DFT results

formula  symmetry  system  theory  remark  result  experimental value
rhombohedral Ba1 Hf1 O6 Sc2  R32  -  PBE+U+D3(BJ)-ATM  without LO-TO splitting  highest zone-center phonon frequency 716 cm-1  -
rhombohedral Ge1 O6 Ti1 Zn2  R3  -  rigid-ion Morse (force field)  -  bulk modulus 178 GPa  -
ScZn3C2  P6/mmm  -  PET-OMat-S (machine-learned potential)  -  volume 12.5 Å³/atom  -
Br1 Ge1 N1  -  isolated sheet, lattice fixed to that of TiNBr  WC  -  theoretical band gap 1.28 eV  -
In4BN3As2  R3m  -  PBE  -  volume 18.9 Å³/atom  -
rock-salt ZrN  -  -  optB88-vdW  -  bulk modulus 254 GPa  bulk modulus 216 GPa (single crystal, from measured single-crystal elastic constants)
tetragonal Ir1 O4 Ti1  I-4m2  +1% uniaxial deformation along [110]  PBE  -  volume 12.3 Å³/atom  -
rhombohedral Ge1 Sn1 Te2  R3m  -  PET-MAD-S 1.6 (machine-learned potential)  -  volume 30.4 Å³/atom  -